Simulation summary

[r2SCAN] rhombohedral Li2TiMoO6 [R3, #146] (remark: doubtful: it includes the strain energy of another functional's geometry): E_f = -2.56 eV atom⁻¹
[r2SCAN] rhombohedral NbRe3S4Te4 [R3m, #160]: DOS near E_F (about ±0.4 eV) = 0.370 states/eV per atom
[PBE] orthorhombic NbMnB [Fmmm, #69]: DOS near E_F (about ±0.2 eV) = 0.757 states/eV per atom, spin polarization P close to the Fermi level = 12.98 %, largest local spin magnetic moment μ_spin = 1.043 Bohr magnetons
[LDA] Hf2ZrSe3Te3 [P3m1], +1% biaxial strain in the (0001) plane: computed energy band gap = 0.00 eV
[PET-OMAD-S (machine-learned potential)] monoclinic GeSiS2Se2 [C2, #5], ordered, space group C2, 50% unlike pairs: V/N = 24.5 Å^3/atom
[PBE] trigonal SnHfS2Se2 [P-3m1, #164] (remark: doubtful: it includes the strain energy of another functional's geometry): E_f = -0.84 eV atom⁻¹
[r2SCAN] orthorhombic Zr3Hf3N8 [Imm2, #44]: E_f = -1.81 eV atom⁻¹
[LDA] trigonal Ga2AlAs2Sb [P3m1, #156]: bulk elastic modulus = 66 GPa
[LDA (VWN)] tetragonal HgZnTe2 [P-4m2, #115]: computed energy band gap = 0.00 eV
[HSE06] tetragonal LuBiAl2O6 [P4/mmm, #123]: computed direct band gap = 4.303 eV
[rigid-ion Morse (force field)] rhombohedral MgZnO2 [R-3m, #166], under uniaxial strain of +3% in the [11-20] direction, other dimensions fixed: strain energy = 7.853 meV per atom, uniaxial stress (tension positive) = 8.696 GPa
[PBEsol] monoclinic SnGe2SiO8 [Pm, #6], -1.5% uniaxial deformation along [010]: harmonic average of the effective mass of holes over crystal directions = 1.353 mₑ, strain energy = 2.793 meV per atom, uniaxial stress (tension positive) = -6.024 GPa
[mBJ] rhombohedral Cs2LiLuCl6 [R-3m, #166]: CBM effective mass = 1.61 mₑ
[vdW-DF2] MnBi2Te4 [R-3m]: largest local spin magnetic moment μ_spin = 4.571 Bohr magnetons; vs expt.: ordered moment = 4.04 μB (for Mn, 10 K, neutron powder diffraction)
[PBE] ScInN2 [R-3m], -1% biaxial strain in the (10-10) plane: (10-10) out-of-plane strain = 0.596 %
[PBEsol] orthorhombic PdPt3 [Pmmm, #47]: E_f = -0.02 eV atom⁻¹
[GFN1-xTB (tight binding)] rhombohedral In8P3As5 [R3m, #160] (remark: without LO-TO splitting): highest-frequency Γ mode without LO–TO splitting = 348 cm^-1
[r2SCAN] orthorhombic PbTiO3 [Amm2, #38] (remark: doubtful): average first-shell bond length around the Pb site = 2.435 Å
[SevenNet-l3i5 (machine-learned potential)] HfTa2C3 [Immm], +2.25% biaxial strain in the (001) plane: V/N = 12.0 Å^3/atom
[PBEsol] tetragonal Pb2SnRuO6 [P4/mmm, #123]: E_f = -1.21 eV atom⁻¹
[PBE] monoclinic SiGe7 [Cm, #8], at a pressure of 4 GPa: DOS near E_F (about ±0.2 eV) = 0.021 states/eV per atom
[PBEsol] Co3Ta2Si4 [P-3m1]: V/N = 14.0 Å^3/atom
[MS2] InBP2 [P-4m2]: V/N = 17.7 Å^3/atom
[PET-MAD-S 1.6 (machine-learned potential)] tetragonal Ge2SiC [P-4m2, #115], -1% (100) biaxial strain: V/N = 16.1 Å^3/atom
[PET-OMat-S+D3(BJ) (machine-learned potential)] orthorhombic CdZnS2 [Ima2, #46]: V/N = 22.2 Å^3/atom
[PBE+U] hexagonal GdCo4Al [P6/mmm, #191]: largest local spin magnetic moment μ_spin = 7.030 Bohr magnetons
[PBE] ScNbO4 [Cmmm]: CBM effective mass = 0.87 mₑ
[PBE] cementite (Fe3C) [Pnma], -1% uniaxial strain along [001]: V/N = 9.6 Å^3/atom; vs expt.: unstrained Fe3C (Pnma): volume = 9.68 Å³/atom (200 K, diffraction)
[r2SCAN] cubic InAlO3 [Pm-3m, #221]: DOS near E_F (about ±0.2 eV) = 0.162 states/eV per atom, G_VRH = 103.2 GPa, E_VRH = 265.2 GPa, elastic stiffness c11 = 324.9 GPa, elastic stiffness c12 = 146.0 GPa, elastic stiffness c44 = 113.5 GPa
[PBE] PbSnSTe [C2/m], -1% uniaxial strain along [010]: maximum distance from Sn to its first-shell neighbors = 3.219 Å, average strain perpendicular to the loading direction = 0.302 %
[SevenNet-0 (machine-learned potential)] tetragonal HfZrN2 [P4/mmm, #123], +2% uniaxial deformation along [100]: strain energy = 3.366 meV per atom, uniaxial stress (tension positive) = 4.560 GPa
[HSEsol] MgFeClBr3, sheet, +1% uniaxial strain in its plane, at right angles to a shortest lattice vector: magnetization M = 0.67 μB/atom